At the GGA-PBE level, a (100)-oriented Ga2AlAs3 surface (space group I-4m2) (d_slab = 10.2 Å) shows an E_vac − E_VBM of 5.06 eV.
According to GGA-PBEsol, C replacing O in Hf6O (space group P-31c) (x_C = 12.5%) has a near-Fermi-level density of states (DOS, window half-width ≈ 0.4 eV) of 0.597 states/eV per atom.
According to RPBE, Ti3Co2Si3 (space group Cmcm) has a computed band gap E_g of 0.00 eV.
According to GGA-PBEsol, Au replacing Pt (next to 6 Cu and 6 Pt) in Pt5Cu3Al2 (space group C2/m) (substituted fraction x = 1/15) has a near-Fermi-level density of states (DOS, window half-width ≈ 0.4 eV) of 0.484 states/eV per atom.
At the GGA-PBEsol level, a neutral B-on-P antisite (next to 3 Al and 1 Ga) in Al6GaBP8 (space group I-4m2) (32-atom cell, from the pure elements) shows a defect formation energy of 3.41 eV.
At the r2SCAN+D3(BJ)-ATM level, a (100)-oriented Ta5Nb surface (space group P2/m) (d_slab = 11.3 Å) shows an electronic density of states at the Fermi level N(E_F) of 1.107 states/eV per atom.
According to GGA-PBEsol, a neutral Ag vacancy in Pt3Ag (space group Cmmm) (biaxial ε_∥ = +0.5% on (110), 32 atoms/cell) has an average outward displacement of the defect's nearest neighbors of -0.071 angstrom and a largest displacement magnitude among host-lattice atoms of 0.073 angstrom.
At the LDA level, a two-dimensional (2D) nanosheet of TaSnS2Se2 (space group Pm) (2L) (remark: doubtful) shows a vacuum work function of 5.55 eV.
At the LDA level, a neutral Ge vacancy in GeSi2O6 (space group C2) (36-atom supercell, referenced to the pure elements) (remark: doubtful: it includes the strain energy of another functional's geometry) shows a defect formation energy of 13.06 eV.
According to PBE+D3, a (010)-oriented Cd2SnO4 surface (space group Pbam) (d_slab = 14.9 Å) has a conduction band minimum below the vacuum level of 5.32 eV.
According to GGA-PBE, Li2TaNbO6 (space group R-3) has a lowest zone-center optical phonon frequency (negative if imaginary) of -113.8 cm-1, a mean clamped-ion dielectric constant of 5.875, a static refractive index n(0) averaged over directions of 2.424 and an optical birefringence (extraordinary minus ordinary) of 0.113.
According to GGA-PBE, a sheet of 3R-WS2 (space group R3m) (1 layer) has an E_vac − E_VBM of 5.67 eV. As measured, WS2 (R3m) has an ionisation energy of 5.74 eV (film, 1 layer).
According to GGA-PBE, Ag substituting for Au (next to 5 In and 3 Sb) in Au2In3Sb (space group R3m) (1 in 8) (remark: doubtful: it includes the strain energy of another functional's geometry) has an energy of substitution of 0.37 eV.
According to HSE, a two-dimensional (2D) nanosheet of CoIrCl6 has an E_vac − E_VBM of 7.38 eV.
At the GGA-PBEsol level, a (110)-oriented B2 CoFe surface (space group Pm-3m) (d_slab = 12.1 Å) (remark: doubtful: it includes the strain energy of another functional's geometry) shows a surface energy γ of 2.60 J m⁻².
At the r²SCAN level, a neutral B vacancy (next to 4 P) in B3P2As (space group I-4m2) (30-atom cell, from the pure elements) shows a defect formation energy of 4.18 eV.
At the GGA-PBEsol level, a (11-20)-oriented 2H-CuInO2 surface (d_slab = 6.6 Å) shows a surface energy γ of 0.91 J m⁻².
At the PBE+D3(BJ) level, Sr2CuO2I2 (space group I4/mmm) (remark: doubtful) shows a near-Fermi-level density of states (DOS, window half-width ≈ 0.2 eV) of 0.150 states/eV per atom.
According to r²SCAN, a two-dimensional (2D) nanosheet of MoSeTe (space group P6_3mc) (2L) (remark: doubtful) has a conduction band minimum below the vacuum level of 4.86 eV.
According to GGA-PBE, Ag substituting for Si in stishovite (SiO2) (space group P42/mnm) (1 in 8) (remark: doubtful) has a total magnetic moment per cell of 0.000 μB and a largest atomic spin magnetic moment of 0.000 μB.
At the SevenNet-l3i5 (machine-learned potential) level, HfSn2GeO8 (space group Immm) shows a B_0 of 184 GPa.
At the LDA level, a two-dimensional (2D) nanosheet of Td-TaIrTe4 (layer count 1) shows a computed band gap E_g of 0.00 eV.
According to PBEsol+D3(BJ), a two-dimensional (2D) nanosheet of Cd3HgCl5Br3 (space group Cm) (2L) (remark: doubtful) has an E_vac − E_VBM of 7.39 eV.
At the GGA-PBEsol level, a (110)-oriented ScZrGa2 surface (space group Pmmm) (d_slab = 7.2 Å) shows a vacuum work function of 4.06 eV.